Calculated properties

Pm-3m LaPd3(110) on Pm-3m TiRu(110) by r²SCAN+rVV10 => work of separation W_sep 4.00 J m⁻², minimum distance across the interface d_min 2.47 Å, contact potential -0.455 eV
Pb(001) on LiCl(110) (rock salt structure) by r²SCAN+rVV10 with HSE06 band edges => Schottky barrier height for electrons 3.84 eV
theta-CuAl2 in I4/mcm, tetragonal, (110) surface plane by r²SCAN => surface energy γ 1.2 J m⁻²
EuSi2 contact to Ge(001) by r²SCAN with HSE06 band edges => Schottky barrier height for electrons 0.444 eV, Schottky barrier height for holes 0.209 eV
TiTe in P63/mmc, hexagonal by r²SCAN => volume per atom 23 Å^3/atom; vs experimental value: volume 20.34 Å³/atom (diffraction)
2D heterostructure CaFI/MoSe2 by r²SCAN+rVV10 with HSE06 band edges => conduction band lineup (CaFI measured from MoSe2) 2.01 eV
Ibam Ba2ZnAs2(110) on Fd-3m Si(111) by r²SCAN+rVV10 => minimum distance across the interface d_min 2.43 Å
YGa2(0001) (P6/mmm) on a 6H SiC(0001)B substrate by r²SCAN+rVV10 => minimum distance across the interface d_min 2.31 Å, interface dipole -1.65 eV
CaZrO3(010) (Pnma) on a Si(110) (Fd-3m) substrate by r²SCAN+rVV10 => work of separation W_sep 1.62 J m⁻², minimum distance across the interface d_min 1.73 Å, interface dipole -2.13 eV
SnO(001) (P4/nmm)/BN(100) (F-43m) junction, fit 2 by r²SCAN+rVV10 with HSE06 band edges => valence band lineup (SnO measured from BN) 3.36 eV, conduction band lineup (SnO measured from BN) -2.19 eV
LiZnP(110) (F-43m)/Ge(110) (Fd-3m) junction, fit 2 by r²SCAN+rVV10 with HSE06 band edges => valence band lineup (LiZnP measured from Ge) -0.941 eV, conduction band lineup (LiZnP measured from Ge) 0.240 eV
OsSb2(010) (Pnnm)/AlInAs2(100) (P-4m2) [zincblende (110)] junction by r²SCAN+rVV10 with HSE06 band edges => valence band lineup (OsSb2 measured from AlInAs2) -0.124 eV, conduction band lineup (OsSb2 measured from AlInAs2) -0.638 eV